Simulation summary

Crystal  Space group  System  measured  Theory  Result
VBr3  -  two-dimensional (2D) nanosheet, +1% biaxial strain in its plane  -  HSE06 hybrid DFT  largest atomic spin magnetic moment 1.911 μ_B
skutterudite EuRu4Sb12  -  -  -  PBE+U  largest atomic spin magnetic moment 6.740 μ_B
Zn3CoBr8  -  two-dimensional (2D) nanosheet  -  r2SCAN meta-GGA  largest atomic spin magnetic moment 2.593 μ_B
CsB2VO6  Pmn21, orthorhombic  -  -  r2SCAN meta-GGA  largest atomic spin magnetic moment 0.000 μ_B
NbMoO5  Amm2, orthorhombic  at 2 GPa  -  HSEsol  largest atomic spin magnetic moment 0.376 μ_B
MnCu2F6  P21/c, monoclinic  -  -  r2SCAN meta-GGA  largest atomic spin magnetic moment 4.450 μ_B
VSnS4  P-3m1, trigonal  -  -  DFT-LDA  largest atomic spin magnetic moment 0.985 μ_B
cubic elpasolite Cs2KCrF6  -  -  -  r2SCAN meta-GGA  largest atomic spin magnetic moment 2.870 μ_B
KBa2V2O7  I4mm, tetragonal  -  -  r2SCAN meta-GGA  largest atomic spin magnetic moment 0.620 μ_B
NaGdSSe  R3m, rhombohedral  +3% biaxial strain in the (0001) plane, other dimensions held  -  DFT (PBEsol)  largest atomic spin magnetic moment 6.772 μ_B; elastic strain energy 14.90 meV/atom; mean in-plane normal stress in the tension-positive convention 3.245 GPa
ScMn3B4O12  R32, rhombohedral  -  -  r2SCAN meta-GGA  largest atomic spin magnetic moment 3.900 μ_B
V2Sn2S7Se  P3m1, trigonal  -  -  r2SCAN+D3(BJ)-ATM  largest atomic spin magnetic moment 1.262 μ_B
MnS  Cmc21, orthorhombic  +1% uniaxial strain along [001]  unstrained MnS (α, Fm-3m): ordered moment = 5 μB (for Mn, low temperature, neutron diffraction)  DFT (PBEsol)  largest atomic spin magnetic moment 3.878 μ_B; elastic strain energy 0.354 meV/atom; uniaxial tensile stress (negative in compression) 0.599 GPa
La2FeNiO6  P21/c, monoclinic  -  -  PBE+U  largest atomic spin magnetic moment 4.070 μ_B
BiVO3  R3m, rhombohedral  -  -  HSE06 hybrid DFT  largest atomic spin magnetic moment 1.524 μ_B
InCrV2O8  C2/m, monoclinic  -  -  DFT (PBE)  largest atomic spin magnetic moment 2.839 μ_B
CsGeVO4  Pnma, orthorhombic  -  -  PBE+U  largest atomic spin magnetic moment 1.860 μ_B
TiVO4  Pmn21  +1% biaxial strain in the (001) plane  -  PBE+U  largest atomic spin magnetic moment 1.041 μ_B
V9CrO15F5  Amm2, orthorhombic  -  -  r2SCAN meta-GGA  largest atomic spin magnetic moment 2.960 μ_B
GdZnTl  P63/mmc, hexagonal  +1.6% biaxial strain in the (0001) plane  -  PBE+U  largest atomic spin magnetic moment 7.279 μ_B
Gd3Pd5Ga  Imma  -  -  PBE+U  largest atomic spin magnetic moment 6.930 μ_B
CdI2-type CoBr2  -  spins alternating (10-11) planes  CoBr2 (hexagonal, P-3m1): ordered moment = 2.8 μB (for Co, neutron diffraction)  DFT-LDA  largest atomic spin magnetic moment 1.725 μ_B
Na2Mn2AsSb  P4mm, tetragonal  -2.25% biaxial strain in the (001) plane, other dimensions held  -  DFT-LDA  largest atomic spin magnetic moment 3.780 μ_B
CsMnI3  P63/mmc, hexagonal  +2.4% shear strain between [1-100] and [0001]  unstrained CsMnI3 (P63/mmc): ordered moment = 3.7 μB (for Mn, at a low temperature, by neutron scattering)  DFT-LDA  largest atomic spin magnetic moment 4.202 μ_B; elastic strain energy 0.320 meV/atom; τ 0.126 GPa
LiMn5O8  R3m, rhombohedral  -  -  PBE+U  largest atomic spin magnetic moment 4.550 μ_B
AgCrS2  R3m  -  ordered moment = 2.66 μB (for Cr, at 1.5 K, by neutron diffraction, on a powder)  revPBE  largest atomic spin magnetic moment 2.691 μ_B
westerveldite (FeAs)  -  -  ordered moment = 0.51 μB (MnP type, for Fe, double helix)  DFT (PBEsol)  largest atomic spin magnetic moment 0.910 μ_B
CrTaO4  Pmn21, orthorhombic  spins ferromagnetic  -  vdW-DF-C09  largest atomic spin magnetic moment 2.763 μ_B
Li3CrFe2O6  C2/m  -  -  r2SCAN meta-GGA  largest atomic spin magnetic moment 4.090 μ_B
TiBrCl  P4/nmm, tetragonal  -  -  DFT (PBE)  largest atomic spin magnetic moment 1.636 μ_B
CsRb4Fe3O6  I-42d  -  -  PBE+U  largest atomic spin magnetic moment 4.120 μ_B
MnTiO2Br2  Pmm2, orthorhombic  -1% uniaxial strain along [100]  -  rev-vdW-DF2  largest atomic spin magnetic moment 4.298 μ_B; elastic strain energy 0.767 meV/atom; uniaxial tensile stress (negative in compression) -1.246 GPa